crystal, space group, case, theory, remark, result, observed
HfSi₈Ti₂W, Pm, -, PBEsol, -, density of states within about 0.4 eV of the Fermi energy 0.398 states/eV per atom, -
MnFe2Ni3, P2/m, "(001) surface, 6.1 Å film", PBEsol, -, electron work function 5.00 eV, -
Ge4Si, Imma, "neutral Si-on-Ge antisite (site 4 of 4), 30-atom cell, Si-rich", RPBE, doubtful: it includes the strain energy of another functional's geometry, formation energy E_f -0.05 eV, -
β-GaSe, -, "2D sheet, 1 layer", LDA, doubtful: it includes the strain energy of another functional's geometry, formation energy -0.50 eV atom⁻¹, -
CuPt-ordered GaP₀.₅As₀.₅, -, -, GLLB-SC, -, computed band gap 1.41 eV, "GaP0.5As0.5 (alloy, F-43m): band gap = 2.0 eV (300 K)"
Bi₂O₃, R3̄c, -, MACE-MPA-0 (machine-learned potential), -, atomic volume 17.0 A^3/atom, Bi2O3 (P-421c): volume = 16.88 Å³/atom (diffraction)
argutite (GeO₂), -, "(110) face, 6.3 Å film", PBE, -, nearest-neighbor distance averaged over all atoms 1.840 Å; height difference between the highest and lowest nuclei in the film 5.913 Å; shortest interatomic distance 1.804 Å, -
Pt₃S₂Se₄, P3m1, -, rev-vdW-DF2, -, density of states within about 0.4 eV of the Fermi energy 0.268 states/eV per atom, -